trigonal ordered PtSSe<sub>0.5</sub>Te<sub>0.5</sub> (space group P3m1, No. 156) by PBE+D3(BJ) -> average volume per atom 19.4 A^3/atom
cadmium, thin (111)-oriented layer, about 13 Å thick, with Sn for the outermost Cd by PBEsol -> calculated bandgap energy 0.00 eV
tetragonal Al1 Ga1 In10 N12 (space group I-42m, No. 121) by SCAN -> mixing energy relative to In<sub>5</sub>AlN<sub>6</sub> and In<sub>5</sub>GaN<sub>6</sub> in the P-4m2 structure -0.130 meV/atom
tetragonal Bi2 O1 S2 (space group P4/nmm, No. 129), free-standing 2D crystal, 2 layers by r2SCAN+D3(BJ) -> conduction band minimum below the vacuum level 4.32 eV
rock salt titanium carbide by PBEsol -> average volume per atom 9.9 A^3/atom; vs expt.: volume = 10.13 Å³/atom (diffraction)
hexagonal S1 Se1 Sn1 (space group P-6m2, No. 187) by r2SCAN+rVV10 (remark: doubtful: it relaxed to a cell whose proportions differ from the given one's by over 8%) -> average volume per atom 24.3 A^3/atom
α-cristobalite silica (space group P4<sub>1</sub>2<sub>1</sub>2, No. 92), (001)-oriented surface, 5.3 Å film by SCAN -> conduction band minimum below the vacuum level 4.65 eV; vs expt.: SiO2 (amorphous): electron affinity = 0.9 eV (300 K, approximate)
rhombohedral C1 Mg1 Sn1 Te1 (space group R3m, No. 160) by PET-OMat-S (machine-learned potential) -> B<sub>0</sub> 53 GPa
Sb2SeTe2 (space group R3m), sheet, 3 layers by PET-OMat-S+D3(BJ) (machine-learned potential) -> cleaving energy 0.50 J/m^2
monoclinic ordered Hf<sub>0.5</sub>Zr<sub>0.25</sub>Ti<sub>0.25</sub>S<sub>2</sub> (space group P2/m, No. 10), free-standing 2D crystal, 3 layers by HSE06 -> conduction band minimum below the vacuum level 5.26 eV
orthorhombic ordered SnS<sub>0.5</sub>Se<sub>0.5</sub> (space group Pmc2<sub>1</sub>, No. 26), free-standing 2D crystal, 3 layers by rev-vdW-DF2 -> cleaving energy 0.48 J/m^2
half-Heusler DyNiSb, hafnium atom occupying a dysprosium lattice site (HfDy), 25% Hf by PBEsol -> spin polarization around the Fermi energy -90.66 %, net spin magnetic moment per cell 14.04 μ_B, maximum atom-resolved spin moment 4.690 μ_B
orthorhombic ordered Sn<sub>0.5</sub>Ge<sub>0.5</sub>O<sub>2</sub> (space group Cmmm, No. 65), (010)-oriented surface, 9.8 Å film by HSE06@PBE -> conduction band minimum below the vacuum level 6.06 eV
rhombohedral Bi2 Mn1 Te4 (space group R-3m, No. 166), free-standing 2D crystal, 1 layer by optB88-vdW -> cleaving energy 0.33 J/m^2
trigonal ordered In<sub>0.5</sub>Ga<sub>0.5</sub>Se (space group P3m1, No. 156) by LDA -> ΔH<sub>f</sub> -0.50 eV per atom
orthorhombic ordered W<sub>0.5</sub>Mo<sub>0.5</sub>Te<sub>2</sub> (space group Pmma, No. 51) by r2SCAN+rVV10 (remark: doubtful) -> hole effective mass (harmonic mean over directions) 0.581 m_0
ScAl7N8 (space group Pm), neutral Sc-on-Al antisite (site 4 of 7), 32-atom cell, from the pure elements by MACE-MPA-0 (machine-learned potential) -> energy of formation 0.04 eV
zinc blende aluminum phosphide (space group F-43m, No. 216), (110)-oriented surface, 9.6 Å film by LDA -> ionization energy 5.86 eV
orthorhombic molybdenum diphosphide (space group Cmc2<sub>1</sub>, No. 36), (010)-oriented surface, 16.7 Å film by PBE (remark: doubtful: it includes the strain energy of another functional's geometry) -> E<sub>surf</sub> 1.31 J/m^2
In3TeSeS (space group Cm), sheet, 1 layer by PBE+D3(BJ) -> calculated bandgap energy 1.50 eV
Ga5AlPN5 (space group Cm) by PBEsol -> crystallographic density D<sub>x</sub> 5.290 g/cc, average distance from each atom to its closest neighbor 1.971 angstrom, unit-cell parameter a 12.14 angstrom, cell length b 3.272 angstrom, c-axis length 7.817 angstrom, lattice parameter β (conventional cell) 105.4 °
hexagonal Ga3 Hf5 (space group P6<sub>3</sub>/mcm, No. 193) by PBEsol (remark: doubtful: the average over energy may be far from the value at the Fermi level itself, and can even change the other way) -> DOS near E<sub>F</sub> (about ±0.4 eV) 0.718 states/eV per atom
orthorhombic B1 C2 P1 (space group P222<sub>1</sub>, No. 17), (110)-oriented surface, 8.6 Å film by HSE06@PBE -> calculated bandgap energy 0.86 eV
rhombohedral ordered Sc<sub>0.5</sub>Al<sub>0.5</sub>N (space group R-3m, No. 166), (11-20)-oriented surface, 6.0 Å film by PBEsol -> ionization energy 4.04 eV